First-principles data

half-Heusler MgAuSn (space group F-43m)
functional: DFT-PBE
remark: without LO-TO splitting
highest-frequency Γ mode without LO–TO splitting: 195 1/cm

SnZrGe2O8 (space group Pmm2)
functional: DFT (LDA)
conduction-band effective mass: 0.22 mₑ

VTaO4 (space group Pnc2)
functional: PET-OMat-S (machine-learned potential)
V/N: 11.4 Å3/atom

8H-silicon carbide
functional: DFT-PBE
V/N: 10.5 Å3/atom
observed: volume 10.34 Å³/atom (8-layer polytype, diffraction)

spinel cadmium aluminate (space group Fd-3m)
functional: DFT-PBEsol
remark: doubtful: it includes the strain energy of another functional's geometry
E_form: -2.50 eV/atom
observed: formation enthalpy -1917 kJ/mol (298 K, Kubaschewski's thermochemical tables)

AlBNP (space group P3m1)
functional: PBE0
computed smallest direct gap: 2.925 eV

greenockite (cadmium sulfide)
functional: DFT-r2SCAN
V/N: 25.4 Å3/atom
observed: volume 25.12 Å³/atom (diffraction)

WPtS3Te (space group P3m1)
functional: PBE+D3(BJ)
density of electronic states g(E) within roughly 0.2 eV on either side of the Fermi level: 0.526 states/eV per atom